Simulation summary

| Compound | Space group | Case | measured | Functional | Remark | Result |
|---|---|---|---|---|---|---|
| hexagonal Na2Li6CrO6 | P63cm, #185 | - | - | PBE+U | - | total magnetic moment per atom 0.13 μ_B/atom |
| rhombohedral Cd5Zn2SSe6 | R3m, #160 | +4.5% biaxial strain in (10-10), no Poisson relaxation | - | DFT-PBEsol | doubtful | strain energy 37.98 meV atom⁻¹ |
| cubic La3Mg | Pm-3m, #221 | - | - | DFT-PBEsol | - | average volume per atom 31.7 A^3/atom |
| Pb3SnSeTe3 | P4/mmm | - | - | DFT-PBEsol | - | K0 48 GPa |
| tetragonal CdZnSe2 | P-4m2, #115 | - | - | DFT-PBE | - | lowest optical phonon frequency at Γ (imaginary shown as negative) 52.21 cm^-1 |
| WMoO6 | - | 2D sheet, uniaxial strain of +2.4% parallel to the shortest primitive vector | - | DFT-PBE | - | a 3.813 Å; lattice constant b 3.830 Å; mean nearest-neighbour (NN) spacing 1.795 Å; out-of-plane distance between the outermost atoms 6.347 Å; smallest first-neighbour distance of molybdenum 1.678 Å; maximum first-shell bond length around molybdenum 2.084 Å |
| tetragonal InPS4 | I-4, #82 | uniaxially strained by +1.5% along [001] | unstrained InPS4 (tetragonal, I-4): a = 5.59 Å, density 3.16 g/cm³ | DFT-PBEsol | - | a 5.602 Å; cell parameter along the c axis 9.091 Å; calculated density 3.190 g/cm3; mean nearest-neighbour (NN) spacing 2.128 Å; smallest first-neighbour distance of phosphorus 2.056 Å; maximum first-shell bond length around phosphorus 2.056 Å |
| monoclinic Th3B2C3 | P2/m, #10 | uniaxially strained by +2% along [001] | - | DFT-PBEsol | - | electronic density of states near the Fermi level (within about 0.2 eV) 0.372 states/eV per atom; strain energy 6.324 meV atom⁻¹; uniaxial tensile stress (negative in compression) 6.438 GPa |
| NbMoN2 | P-6m2 | -1% biaxial strain in the (0001) plane | - | DFT-PBEsol | - | average volume per atom 10.0 A^3/atom |
| RbAu | Pm-3m | -1.5% biaxial strain in the (001) plane | unstrained RbAu (Pm-3m): volume 34.64 Å³/atom (diffraction) | DFT-r2SCAN | - | average volume per atom 33.9 A^3/atom |
| orthorhombic MnSe | Pmc21, #26 | uniaxially strained by -2% along [100] | unstrained MnSe (P63mc): volume 24.70 Å³/atom (diffraction) | DFT (LDA) | - | average volume per atom 21.4 A^3/atom |
| tetragonal MgCoO2 | P4/mmm, #123 | - | - | DFT-PBEsol | - | E_form -1.56 eV atom⁻¹ |